Computed values

| Compound | Symmetry | System | experimental value | Functional | Remark | Result |
|---|---|---|---|---|---|---|
| Ge2 Se1 Te1 | #8 | [100]–[010] shear strain: +3.6% | - | HSE06@PBE | doubtful: a label or description may not fit the structure that was computed | theoretical smallest direct gap 0.927 eV |
| Ge1 Se1 | - | 2D sheet, biaxial strain ε_∥ = +3% | - | LDA | - | ionization energy 4.89 eV |
| NbCoB | P-62m | - | - | LDA | doubtful | magnetic moment 0.00 μB per atom |
| Bi1 C2 Ta1 | #160 | - | - | PBE+D3(BJ) | - | formation energy 0.71 eV per atom |
| Ba2 Bi1 O6 Ta1 | #123 | P = 7.5 GPa | - | GGA-PBEsol | - | volume 14.9 Å³ per atom |
| gray antimony (Sb) | - | under biaxial strain of -2% in the (0001) plane | - | SCAN | - | mean Fermi velocity 6.507 10⁵ m/s; energy relative to the unstrained cell 7.939 meV/atom; mean in-plane stress, positive in tension -1.883 GPa |
| cubic Rb2MnF6 | - | under biaxial strain of -1.6% in the (111) plane | - | optB88-vdW+U | - | magnetic moment 0.33 μB per atom |
| Ca3 F8 Pb1 | #221 | - | - | LDA (VWN) | - | electron effective mass 1.07 electron masses |
| C1 Ge3 Si3 Sn1 | #160 | - | - | PET-OMat-S (machine-learned potential) | - | bulk modulus 78 GPa |
| NiTi austenite | - | - | - | GGA-PBEsol | - | density of states within about 0.2 eV of the Fermi level 1.371 states/eV per atom; mean Fermi velocity 3.454 10⁵ m/s |
| CoNi2Al6 | I4/mmm | - | - | SevenNet-0 (machine-learned potential) | - | elastic constant C44 38.48 GPa |
| cubic KAlO2 | - | - | - | GGA-PBE | - | theoretical band gap 2.93 eV |
| Ag1 Cl2 Cu1 | #115 | P = 4 GPa | - | GLLB-SC | - | theoretical band gap 2.02 eV |
| Ni2 O5 Sr3 | #71 | - | - | PBE+U | - | magnetic moment 0.20 μB per atom |
| La-123 (Ba2LaCu3O7) | - | under biaxial strain of +3% in the (001) plane | Ba2LaCu3O7 (Pmmm): a = 3.897, b = 3.934, c = 11.791 Å (X-ray powder diffraction, on the paper's own axes) | r²SCAN | - | lattice constant a 3.997 Å; lattice constant b 4.044 Å; lattice constant c 11.50 Å; density 6.400 g/cm³; mean distance to the nearest neighbour 2.147 Å; shortest distance from Ba to its first shell of neighbours 2.851 Å |
| Ge1 Si3 Ti2 W2 | #25 | under biaxial strain of +2% in the (010) plane | - | GGA-PBEsol | - | volume 14.9 Å³ per atom |
| Al1 Ga1 In2 O1 S5 | #8 | uniaxially strained by -1.2% along [010] | - | SevenNet-l3i5 (machine-learned potential) | - | volume 19.9 Å³ per atom |
| LaSbSc2O6 | R32 | - | - | r²SCAN | - | lattice constant a 5.726 Å; lattice constant c 13.87 Å; density 5.650 g/cm³; mean distance to the nearest neighbour 2.131 Å; shortest distance from Sc to its first shell of neighbours 2.075 Å; longest distance from Sc to its first shell of neighbours 2.128 Å |
| FeF2 | P42/mnm | - | bulk modulus 100 GPa (rutile, single crystal, 298 K, isothermal, high-pressure X-ray diffraction) | r²SCAN | - | bulk modulus 113 GPa |
| beta-quartz SiO2 | - | under biaxial strain of -1.2% in the (11-20) plane | unstrained SiO2 (P6222): volume 13.23 Å³/atom (diffraction) | Vashishta (force field) | - | volume 13.1 Å³ per atom |
| Al4 As7 Ga3 | #160 | - | - | MACE-MPA-0 (machine-learned potential) | - | formation energy -0.43 eV per atom |
| Ga3PAs2 | P3m1 | +1.5% biaxial strain in the (0001) plane | - | GFN1-xTB (tight binding) | - | volume 24.0 Å³ per atom |
| Pd1 Se2 | #205 | - | - | TPSS | - | density of states within about 0.4 eV of the Fermi level 0.586 states/eV per atom |
| Mo2 S1 Se2 Te1 | #156 | uniaxial strain ∥ [0001]: -2.25%, transverse dimensions constant | - | B3LYP | - | theoretical band gap 1.14 eV |
| Al1 Ga3 In1 P5 | #160 | - | - | GGA-PBE | - | volume 21.9 Å³ per atom |
| Co10 Ir1 Ni1 | #156 | - | - | PET-OMat-S (machine-learned potential) | - | bulk modulus 173 GPa |
| Ga1 In1 O3 | #12 | P = 16 GPa | - | r²SCAN | - | lattice constant a 10.78 Å; lattice constant b 3.048 Å; lattice constant c 6.526 Å; density 7.332 g/cm³; mean distance to the nearest neighbour 1.930 Å; shortest distance from O to its first shell of neighbours 1.803 Å |
| Mg1 O2 Zn1 | #31 | under biaxial strain of -1% in the (001) plane | - | GGA-PBEsol | - | electron effective mass 0.27 electron masses |
| α-GeTe | - | under biaxial strain of +1.5% in the (0001) plane | - | GGA-PBE | - | energy relative to the unstrained cell 3.321 meV/atom; mean in-plane stress, positive in tension 1.242 GPa |
| Mo1 S1 Te3 W1 | #156 | uniaxially strained by +2.4% along [1-100] | - | GGA-PBE | doubtful: the gap is so narrow that the bands may be crossed or inverted | theoretical smallest direct gap 0.206 eV |
| MoSSe | P-6m2 | -0.75% biaxial strain in the (0001) plane | - | B3LYP | - | theoretical smallest direct gap 1.838 eV |
| Fe1 Nb1 O4 | #119 | - | - | GGA-PBEsol | not the ground state; doubtful: it includes the strain energy of another functional's geometry | formation energy -2.05 eV per atom |